{"compound": "K3Cr4O12", "space_group": "R3", "method": "the learned potential PET-OMATPES, at its own relaxed structure and not DFT's", "MLIP-relaxed volume [A^3/atom]": 15.81, "MLFF-predicted E_form after MLFF relaxation [eV atom⁻¹]": -2.065, "MLIP energy above competing phases (MLIP-relaxed structures) [meV per atom]": 47}
{"compound": "GdO3H3", "space_group": "Pmn21", "method": "the learned potential PET-OMATPES, at its own relaxed structure and not DFT's", "MLIP-relaxed volume [A^3/atom]": 9.52, "MLFF-predicted E_form after MLFF relaxation [eV atom⁻¹]": -2.010, "MLIP energy above competing phases (MLIP-relaxed structures) [meV per atom]": 47, "expt.": "GdO3H3 (P63/m): volume 9.00 Å³/atom (diffraction)"}
{"compound": "Ba2CuBeO4", "space_group": "P21", "method": "the learned potential PET-MAD, at its own relaxed structure and not DFT's", "MLIP-relaxed volume [A^3/atom]": 16.02, "MLFF-predicted E_form after MLFF relaxation [eV atom⁻¹]": -2.306, "MLIP energy above competing phases (MLIP-relaxed structures) [meV per atom]": 94}
{"compound": "IrGaAl", "space_group": "F-43m", "method": "the learned potential PET-MAD, at its own relaxed structure and not DFT's", "MLIP-relaxed volume [A^3/atom]": 17.08, "MLFF-predicted E_form after MLFF relaxation [eV atom⁻¹]": -0.583, "MLIP energy above competing phases (MLIP-relaxed structures) [meV per atom]": 137}
{"compound": "Au2SbTe3", "space_group": "R-3", "method": "the learned potential PET-MAD, at its own relaxed structure and not DFT's", "MLIP-relaxed volume [A^3/atom]": 27.33, "MLFF-predicted E_form after MLFF relaxation [eV atom⁻¹]": -0.013, "MLIP energy above competing phases (MLIP-relaxed structures) [meV per atom]": 100}
{"compound": "Na4Zn3Ge2P3", "space_group": "P3m1", "method": "the learned potential PET-MAD, at its own relaxed structure and not DFT's", "MLIP-relaxed volume [A^3/atom]": 20.64, "MLFF-predicted E_form after MLFF relaxation [eV atom⁻¹]": -0.437, "MLIP energy above competing phases (MLIP-relaxed structures) [meV per atom]": 14}
{"compound": "KAg4F3", "space_group": "P-3m1", "method": "the learned potential PET-MAD, at its own relaxed structure and not DFT's", "MLIP-relaxed volume [A^3/atom]": 18.42, "MLFF-predicted E_form after MLFF relaxation [eV atom⁻¹]": -1.329, "MLIP energy above competing phases (MLIP-relaxed structures) [meV per atom]": 48}
{"compound": "KUVO6", "space_group": "Cmcm", "method": "the learned potential PET-OMATPES, at its own relaxed structure and not DFT's", "MLIP-relaxed volume [A^3/atom]": 14.78, "MLFF-predicted E_form after MLFF relaxation [eV atom⁻¹]": -2.659, "MLIP energy above competing phases (MLIP-relaxed structures) [meV per atom]": 239, "expt.": "KUVO6 (P21/c): volume 15.65 Å³/atom (diffraction)"}